DFT results

MgZnO2 (P-6m2), +2% uniaxial strain along [1-100]
functional: PBEsol
bulk modulus K: 141 GPa

InN, +1.5% (0001) biaxial strain
functional: PBE+D4
strain-induced change in total energy: 5.207 meV/atom
mean biaxial stress (tension positive): 3.422 GPa

K<sub>2</sub>Te (No. 225), pressurized to 4.5 GPa
functional: GW (G0W0@PBE)
computed min. direct gap: 4.403 eV

B1 BaO
functional: HSE06
computed min. direct gap: 3.319 eV
experiment: smallest direct gap 3.98 eV (NaCl type, single crystal, 2 K, direct gap at X point)

PdIn (Pm-3m)
functional: r2SCAN
mean atomic volume: 17.4 Å3/atom

HfAl3 (Pm-3m), on the lattice of HfIr3
functional: r2SCAN
electron-phonon coupling constant λ: 0.311
electron MFP at 300 K: 14.71 nm

rutile ZnF<sub>2</sub> (No. 136), pressurized to 6 GPa
functional: PBEsol
mean atomic volume: 11.1 Å3/atom
experiment: ZnF2 (P42/mnm) at ambient pressure: volume 11.56 Å³/atom (293 K, diffraction)

MgPbSnSe<sub>3</sub> (No. 156)
functional: LAK
computed min. direct gap: 0.995 eV

rock-salt NbC (Fm-3m), +1.2% uniaxial strain along [110]
functional: MEAM (force field)
mean atomic volume: 11.9 Å3/atom
experiment: unstrained NbC (Fm-3m): volume 11.16 Å³/atom (diffraction)

Rb (Im-3m), at 4 GPa
functional: PBEsol
density of states N(E) averaged over approximately E<sub>F</sub> ± 0.2 eV: 0.935 states/eV per atom
mean carrier speed at the Fermi energy: 5.694 10⁵ m/s
VRH shear modulus G: 2.53 GPa
aggregate Young's modulus Y (VRH): 7.16 GPa
C11: 15.46 GPa
C12: 13.32 GPa
experiment: Rb (Im-3m) at ambient pressure: C11 2.96 GPa (single crystal, 298 K); Rb (bcc, Im-3m) at ambient pressure: shear modulus 0.91 GPa (298 K), Young's modulus 2.35 GPa (300 K, annealed); Rb (cubic, Im-3m) at ambient pressure: C12 2.5 GPa (single crystal, 170 K)

CsCl-type RuAl
functional: PBEsol
bulk modulus K: 221 GPa
experiment: bulk modulus 208 GPa

CuAu-ordered GaAlAs2 (P-4m2), +1.2% biaxial strain in the (110) plane
functional: GFN1-xTB (tight binding)
mean atomic volume: 23.0 Å3/atom

Nb<sub>2</sub>TiC<sub>3</sub> (No. 164)
functional: PBEsol
C33: 540.0 GPa
C44: 234.0 GPa
ħω_p (directional average): 6.183 eV
intraband plasma frequency ω<sub>p</sub> (E ∥ ab): 6.111 eV
intraband plasma frequency ω<sub>p</sub> (E ∥ c): 6.324 eV
directionally averaged resistivity–mean free path product: 9.024 10⁻¹⁶ Ω m²

L12 YPt<sub>3</sub> (No. 221)
functional: PBEsol
C44: 106.9 GPa
Poisson's ratio (Hill): 0.309
speed of sound (longitudinal, polycrystalline): 4.328 km/s
polycrystalline transverse sound velocity: 2.277 km/s
Debye temperature from elastic wave velocities: 296.4 K

BeTe (F-43m), +0.75% biaxial strain in the (001) plane
functional: GFN1-xTB (tight binding)
strain-induced change in total energy: 1.137 meV/atom
mean biaxial stress (tension positive): 1.139 GPa

NaLi3Br4 (Pm-3m)
functional: PBE
remark: doubtful
directionally averaged hole effective mass (harmonic mean): 0.941 m_0

white tin (Sn), +0.8% (001) biaxial strain
functional: PBE+D3(BJ)
density of states N(E) averaged over approximately E<sub>F</sub> ± 0.2 eV: 0.478 states/eV per atom
mean carrier speed at the Fermi energy: 12.89 10⁵ m/s
ħω_p (directional average): 9.076 eV
intraband plasma frequency ω<sub>p</sub> (E ∥ ab): 9.341 eV
intraband plasma frequency ω<sub>p</sub> (E ∥ c): 8.520 eV
directionally averaged resistivity–mean free path product: 8.321 10⁻¹⁶ Ω m²

Ca3NSb (Pm-3m)
functional: HSE03
computed min. direct gap: 0.928 eV

TiCuAl (P3m1)
functional: PET-OMAD-S (machine-learned potential)
C44: 35.81 GPa
Poisson's ratio (Hill): 0.366
speed of sound (longitudinal, polycrystalline): 5.380 km/s
polycrystalline transverse sound velocity: 2.475 km/s
Debye temperature from elastic wave velocities: 341.8 K

rutile-type MgH<sub>2</sub>
functional: r2SCAN
mean atomic volume: 10.0 Å3/atom
experiment: volume 10.27 Å³/atom (diffraction)

Zr2NbCN2 (I4mm)
functional: PBEsol
in-plane ρ<sub>0</sub> × λ (⊥ c): 7.040 10⁻¹⁶ Ω m²
c-axis resistivity–mean free path product: 20.04 10⁻¹⁶ Ω m²
Poisson's ratio (Hill): 0.245
speed of sound (longitudinal, polycrystalline): 8.158 km/s
polycrystalline transverse sound velocity: 4.742 km/s
Debye temperature from elastic wave velocities: 691.3 K

Ir, +1.5% (001) biaxial strain
functional: PBE
density of states N(E) averaged over approximately E<sub>F</sub> ± 0.2 eV: 0.924 states/eV per atom
mean carrier speed at the Fermi energy: 7.837 10⁵ m/s
ħω_p (directional average): 10.55 eV
intraband plasma frequency ω<sub>p</sub> (E ∥ ab): 10.61 eV
intraband plasma frequency ω<sub>p</sub> (E ∥ c): 10.44 eV
directionally averaged resistivity–mean free path product: 3.709 10⁻¹⁶ Ω m²
experiment: Ir (Fm-3m): product of resistivity and mean free path 3.8 10⁻¹⁶ Ω m² (film, 295 K, by Fuchs' model, Fuchs-Sondheimer fit of resistivity against thickness)

gamma-TiAl (No. 123), pressurized to 15 GPa
functional: EAM (force field)
mean atomic volume: 15.4 Å3/atom

antifluorite Li<sub>2</sub>S (No. 225), ε<sub>biax</sub> = +2.4% in the (111) plane, all other strains zero
functional: HSE06@PBE
computed min. direct gap: 5.078 eV